Within optB88-vdW, TaGaOCl₄ (C2, No. 5) is found to have a conduction-band effective mass of 1.00 mₑ.
Within r²SCAN, ThCr2Si2-type LaCo2P2 (I4/mmm) (at 6 GPa) is found to have a volume per atom of 15.2 Å^3/atom.
Y2C electride (R-3m) (-1.6% biaxial strain in the (0001) plane) was studied in LDA, where its volume per atom equals 21.0 Å^3/atom. When unstrained Y2C (R-3m) is measured, the volume is 22.71 Å³/atom (diffraction).
Within r²SCAN, ZnHg3Se4 (P-43m) is found to have a ZnSe–HgSe mixing energy (F4̄3m endmembers as reference) of 11.62 meV/atom.
Al4SnO8 (C2/m) was studied in PBEsol+D3, where its E_form equals -2.75 eV atom⁻¹.
RbLiAg2Te2 (P-3m1) was studied in HSE06, where its density equals 5.503 g cm⁻³, its ⟨d_NN⟩ equals 2.999 Å, its lattice parameter along the a axis equals 4.734 Å, its length of lattice vector c equals 8.757 Å and its average nearest-neighbor distance at the 12-coordinate Li site equals 3.142 Å.
Within PBEsol, Cs₂PbCl₂Br₂ (I4/mmm, No. 139) is found to have a Θ_D (elastic) of 124.7 K.
Rb₂TeF₄Br₂ (I4/mmm, No. 139) was studied in r²SCAN, where its volume per atom equals 27.7 Å^3/atom.
Within WC, rock-salt TiC (Fm-3m) (+2% uniaxial strain along [111]) (remark: without LO-TO splitting) is found to have a maximum zone-center phonon frequency (no LO-TO splitting) of 541 cm⁻¹.
Within LDA+SOC, CoMo₃ (Immm, No. 71) (uniaxial [001] strain of +1%) is found to have a DOS near E_F (about ±0.2 eV) of 1.247 states/eV per atom, a maximum atom-resolved spin moment of 0.960 μB and a largest single-atom μ_orb (magnitude) of 0.057 μB.
Sr3NF3 (Pm-3m) was studied in r²SCAN, where its volume per atom equals 19.5 Å^3/atom.
BaCoCu₂O₄ (P4/mmm, No. 123) (in the SrCoCu₂O₄ lattice) was studied in PBEsol, where its ⟨d_NN⟩ equals 1.952 Å and its average nearest-neighbor distance at the 8-coordinate Ba site equals 2.685 Å.
Within r2SCAN+D4, strontium dioxide (SrO₂) (Cmcm, No. 63) (uniaxial [100] strain of -2%) (remark: without LO-TO splitting) is found to have a maximum zone-center phonon frequency (no LO-TO splitting) of 885 cm⁻¹. In the lab, unstrained SrO2 (I4/mmm) shows a highest zone-centre phonon of 865 cm⁻¹ (powder, Raman).
Within PBEsol, BaCa₈As₅P (P1, No. 1) is found to have a ⟨ε_∞⟩ of 7.796 and a long-wavelength refractive index n_∞ averaged over polarisation directions of 2.792.
Within LDA, GaAl3PAs3 (Amm2) (+3% biaxial strain in the (001) plane) is found to have a calculated direct band gap of 0.772 eV.
Ti₃CrN₄ (Pm3̄m, No. 221) was studied in HSE06 (remark: doubtful: the cell and its end members may not have kept one structure), where its TiN–CrN mixing energy (Fm3̄m endmembers as reference) equals 3.826 meV/atom.
IrB (P63/mmc) was studied in mBEEF, where its volume per atom equals 10.1 Å^3/atom.
Within PET-OMAD-S (machine-learned potential), NaAgS (P6₃/mmc, No. 194) is found to have a bulk modulus K of 39 GPa.
Within HSEsol, SnSeTe (P-3m1) (on the lattice of TiSeTe) is found to have a DOS near E_F (about ±0.2 eV) of 0.410 states/eV per atom.
CaRhNiGa₂ (I4̄m2, No. 119) was studied in HSEsol, where its volume per atom equals 17.0 Å^3/atom.
famatinite Cu3SbS4 (I-42m) (+0.8% biaxial strain in the (100) plane) was studied in PET-MAD-S 1.6 (machine-learned potential), where its lowest zone-center optical phonon frequency (negative if imaginary) equals 74.25 cm⁻¹.
Within LDA (VWN), Pd8SnGe (C2/m) is found to have a DOS near E_F (about ±0.4 eV) of 0.517 states/eV per atom.
SrCu2O2 (I41/amd) was studied in TM, where its volume per atom equals 14.3 Å^3/atom.
CaZnTe2 (P-31m) was studied in r²SCAN, where its volume per atom equals 28.5 Å^3/atom.
Within LDA, Pt₂CdGa (P4/mmm, No. 123) (remark: doubtful) is found to have an average Fermi velocity of 8.809 10⁵ m/s.
ReRh₂ (Cmcm, No. 63) (biaxially strained by +1% in the (010) plane) was studied in BEEF-vdW, where its calculated electronic band gap equals 0.00 eV.
Within r²SCAN, CaZr₂Ni₂ (I4/mmm, No. 139) (in the CaZr₂Ir₂ lattice) (remark: without LO-TO splitting) is found to have a maximum zone-center phonon frequency (no LO-TO splitting) of 201 cm⁻¹.
MgBe₂Se₃ (Cc, No. 9) was studied in PET-OMAD-S (machine-learned potential), where its E_form equals -0.91 eV atom⁻¹.
Be₂TeO (Cmmm, No. 65) was studied in evGW0@r2SCAN, where its calculated electronic band gap equals 1.44 eV.
Within WC, GaAlNP (R3m) is found to have an E_form of -0.41 eV atom⁻¹.
Within PET-MAD-S 1.6 (machine-learned potential), NaSnAs (P3m1, No. 156) is found to have a lowest zone-center optical phonon frequency (negative if imaginary) of 99.20 cm⁻¹, a κ_l,avg (300 K) of 2.786 W/mK, a phonon thermal conductivity κ_ph in the plane normal to c at 300 K of 3.444 W/mK, a c-axis lattice thermal conductivity at 300 K of 1.471 W/mK and a directionally averaged lattice thermal conductivity at 300 K without isotope scattering of 2.821 W/mK.
Rh₂Ni₃ (I4/mmm, No. 139) was studied in SOGGA, where its volume per atom equals 11.6 Å^3/atom.